Compound & Space group & System & Theory & Cell volume per atom [Å³/atom] & observed \\
\hline
Ag2CdVTe4 & I-42m & - & SevenNet-0 (machine-learned potential) & 32.7 & - \\
HgPb$_{4}$S$_{5}$ & I4 & - & DFT (r2SCAN) & 25.8 & - \\
TiZr$_{2}$S$_{3}$H$_{3}$Cl$_{3}$ & Cm & - & r²SCAN+D3(BJ) & 16.2 & - \\
LiKF$_{2}$ & R-3m & - & SCAN+rVV10 & 19.5 & - \\
LiI (lithium iodide) & P-3m1 & -1% uniaxial strain along [1-100] & rVV10 & 31.9 & unstrained LiI (Fm-3m): volume 27.00 Å³/atom (diffraction) \\
BiLiCl$_{6}$ & P312 & - & DFT-PBEsol & 24.4 & - \\
Ga$_{2}$NiRhBa & I-4m2 & - & DFT-PBEsol & 19.7 & - \\
Sb$_{6}$S$_{3}$Se$_{2}$Te$_{4}$ & Cm & at 3 GPa & r²SCAN+D3(BJ) & 26.9 & - \\